crystal; space group; case; functional; remark; result; measured
MgSc6Ir5; C2/m; Rh substituting for Ir (site 1 of 3), 1 in 10; r2SCAN+rVV10; -; energy of substitution 0.24 eV; -
rhombohedral PtPd3Bi8; R-3; -; PET-OMAD-S (machine-learned potential); -; "G_Hill 18.40 GPa; Hill-averaged Young's modulus 51.29 GPa; elastic stiffness constant C11 104.4 GPa; elastic stiffness constant C12 69.05 GPa; elastic stiffness constant C13 66.94 GPa; elastic stiffness constant C33 106.3 GPa"; -
tetragonal Y6AgAuZn4; I4/mmm; -; PET-MAD-S 1.6 (machine-learned potential); -; "G_Hill 32.46 GPa; Hill-averaged Young's modulus 84.06 GPa; highest Γ-point phonon frequency of the simulation cell 172.8 1/cm; Y3AgZn2–Y3AuZn2 mixing energy (P4/mmm endmembers as reference) -3.782 meV/atom; VRH Poisson's ratio 0.295; longitudinal sound velocity vl (polycrystalline) 4.099 km s⁻¹"; -
Ir4Co; -; (0001) surface slab, slab thickness ca. 11 Å, Miller indices {111} in the underlying cubic lattice, Rh substitution at the outermost Ir positions; LDA+SOC; -; vacuum work function 5.48 eV; -
monoclinic ScGa2AlN4; Pm; substitutional Pb impurity at the Sc site (Pb_Sc), 1 in every 4 substituted; PBEsol; -; "total spin magnetic moment of the cell 0.925 μB; maximum spin magnetic moment on a single atom 0.172 μB"; -
hexagonal LaPt2Ag3; P6/mmm; substitutional Sr impurity at the La site (Sr_La), 1 in every 6 substituted; MACE-MPA-0 (machine-learned potential); -; energy of substitution 0.74 eV; -
WNi3Ga2; P4/mmm; -; PBEsol; -; mean atomic volume 12.2 A^3/atom; -
monoclinic LaZrTe3; C2/m; -; r2SCAN+SOC; -; density of states N(E) averaged over approximately EF ± 0.4 eV 0.527 states/eV per atom; -
hexagonal diamond Si; -; substitutional Te dopant (Te_Si), 1 in every 72 substituted; HSE06; -; calculated widest band gap in the vicinity of the Fermi level 0.609 eV; undoped Si (4-layer polytype, P63/mmc): band gap 1.2 eV (optical transmission)
monoclinic Y6TaNbO14; C2/m; neutral O vacancy (V_O) (site 2 of 5), 44-atom supercell, referenced to the pure elements; LDA; doubtful: it includes the strain energy of another functional's geometry; defect formation enthalpy ΔHf 6.00 eV; -
cubic W; Pm-3n; -; MACE-MPA-0 (machine-learned potential); -; mean atomic volume 16.2 A^3/atom; volume 16.42 Å³/atom (diffraction)
CsLiTeCl6; P312; -; WC; -; calculated band gap Eg 3.10 eV; -
tetragonal VRh4Pt4(110); I4/mmm; 5.8-Å-thick slab; HSE06; -; density of states N(E) averaged over approximately EF ± 0.2 eV 0.658 states/eV per atom; -
hexagonal Ba3RuN3; P6_3/m; neutral N self-interstitial (N_i), supercell of 28 atoms; r2SCAN; -; max. displacement of host atoms 0.242 angstrom; -
Hf4Se; I-42d; (100) surface, 12.4 Å film; PBEsol; -; surface formation energy 1.67 J m⁻²; -
rhombohedral AlSnS2(11-20); R-3m; 5.2-Å-thick slab; HSE06; doubtful: it includes the strain energy of another functional's geometry; surface formation energy 0.61 J m⁻²; -
rhombohedral MgAgCl3(11-20); R-3; 13.0-Å-thick slab; LDA; -; IP 7.16 eV; -
Tl2MoO4; C2; W substituting for Mo, 1 in 4; r2SCAN+rVV10; -; "calculated widest band gap in the vicinity of the Fermi level 3.319 eV; calculated energy gap between occupied and unoccupied states 3.319 eV"; -
monoclinic Ga8N2AsP3Sb2; C2; -; PET-MAD-S 1.6 (machine-learned potential); -; mean atomic volume 19.5 A^3/atom; -
tetragonal Mn3Ni; I4/mmm; -; PBEsol; doubtful; B0 195 GPa; -
NiAu2In; -; (100) film, about 8 Å thick ({110} on the underlying tetragonal axes), with Al for the outermost In; HSE06; doubtful; density of states N(E) averaged over approximately EF ± 0.2 eV 0.261 states/eV per atom; -
trigonal La2Pd6Sn; P-3; -; PBEsol; doubtful: the average over energy may be far from the value at the Fermi level itself, and can even change the other way; density of states N(E) averaged over approximately EF ± 0.4 eV 0.509 states/eV per atom; -
tetragonal Tl2MnCl2Br4(101); I4/mmm; 22.8-Å-thick slab; HSE06; -; calculated band gap Eg 1.14 eV; -
monoclinic InGa3AlSb5; Cm; -; HSE06; -; mean atomic volume 30.2 A^3/atom; -
PdZn5; Amm2; (110) surface, 4.6 Å film; HSE06; doubtful: it includes the strain energy of another functional's geometry; surface formation energy 0.80 J m⁻²; -
monoclinic InGa3Al2P6; C2; neutral P self-interstitial (P_i), 36-atom supercell, referenced to the pure elements; PBEsol; -; defect formation enthalpy ΔHf 2.86 eV; -
TaMo3; P4/nmm; -; PET-OMAD-S (machine-learned potential); -; E_f -0.11 eV/atom; -
majindeite (Mg2Mo3O8); -; substitutional Ge impurity at the O site (Ge_O) (next to 2 Mg and 2 Mo), 1 in every 16 substituted; HSEsol; doubtful: the cell's symmetry or starting geometry may have kept it from a lower structure; density of states N(E) averaged over approximately EF ± 0.4 eV 0.172 states/eV per atom; -
CoAsS; Pca21; (010) surface, 5.5 Å film; PBEsol+U; -; calculated minimum direct band gap 0.509 eV; -
tetragonal Ca2AuGa; P4/mmm; -; PET-OMat-S (machine-learned potential); -; frequency of the lowest Γ-point optical mode (negative values denote imaginary frequencies) 78.27 1/cm; -
cubic LiTaIrAl(110); F-43m; 19.4-Å-thick slab; r2SCAN; -; "average nearest-neighbor distance ⟨dNN⟩ 2.613 angstrom; slab thickness between the outermost nuclei 19.86 angstrom; shortest interatomic distance 2.484 angstrom"; -
rhombohedral ZnAlPS(11-20); R3m; 5.7-Å-thick slab; mTASK; -; IP 5.85 eV; -